First-principles data

crystal, space group, case, theory, remark, heat of formation [eV atom⁻¹], experimental value
ordered Ba0.5Sr0.5In2O4, P1, -, DFT (PBEsol), -, -1.92, -
Co4Pd5PtNi2 intermetallic, P1, "ordering with P1 symmetry, 35% of pairs unlike", PET-OMat-S (machine-learned potential), -, 0.04, -
LaLuSbBi, R3m, -, DFT (PBEsol), -, -1.02, -
niobium cobalt boride (NbCo2B4), Immm, -, PET-OMat-S (machine-learned potential), -, -0.50, -
SnH3Br, Pmn21, -, PET-MAD-S 1.6+D3(BJ) (machine-learned potential), -, -0.07, -
magnesium manganese mercury telluride (MgMn2Hg2Te5), Cm, -, DFT (r2SCAN), -, -0.51, -
Ga4B3Sb7, R3, -, DFT-LDA, doubtful: it includes the strain energy of another functional's geometry, 0.17, -
ordered Sr0.5Ca0.5Ni4Sn2, I422, -, DFT (r2SCAN), -, -0.31, -
Zr4C2PO, R-3m, -, SevenNet-l3i5 (machine-learned potential), -, -1.42, -
KMg4Bi3 intermetallic, P4/mmm, -, WC, -, -0.37, -
Cu3AsS3Se, Ama2, -, vdW-DF2, doubtful: it includes the strain energy of another functional's geometry, -0.20, -
niobium silver germanide (NbAgGe2), P4/nmm, -, AM05, -, -0.20, -
CdHgSeTe, R3m, -, PBEsol+D3(BJ), -, -0.21, -
ZrSi4C3Ge2, Imm2, -, PET-OMAD-S (machine-learned potential), doubtful: it includes the strain energy of another functional's geometry, 0.06, -
ordered CuCNTe0.5Se0.5, P3m1, -, DFT (PBEsol), -, 0.34, -
C14H10In2Cl4O4, P-1, -, HSE06+D3(BJ), -, -0.46, -
Co2Si, P63/mmc, -, DFT (PBEsol), -, -0.47, "Co2Si (Co2Si type, orthorhombic, Pnma): formation enthalpy = -27.6 kcal/mol, or -0.399 eV/atom"
ordered Ca2PBr0.5I0.5, R-3m, -, DFT (r2SCAN), -, -1.77, -
sodium scandium sulfide (NaScS2), P63/mmc, -, DFT (r2SCAN), -, -2.01, -
Ti8Re, I4/mmm, -, PET-OMat-S (machine-learned potential), -, -0.05, -
copper zinc hafnium sulfide (Cu2ZnHfS4), P-42m, -, DFT (PBEsol), -, -0.80, -
Sc6PtTe2, P-62m, -, r²SCAN+SOC, -, -0.98, -
MnCo2Sn, I4/mmm, -, BLYP, not the ground state; doubtful: it includes the strain energy of another functional's geometry, 0.20, "MnCo2Sn (Fm-3m): formation enthalpy = -62.5 kJ/mol (give or take 0.029, at 298 K, by direct synthesis calorimetry)"
Ni6Al5Sn intermetallic, Cmmm, -, DFT (PBEsol), -, -0.56, -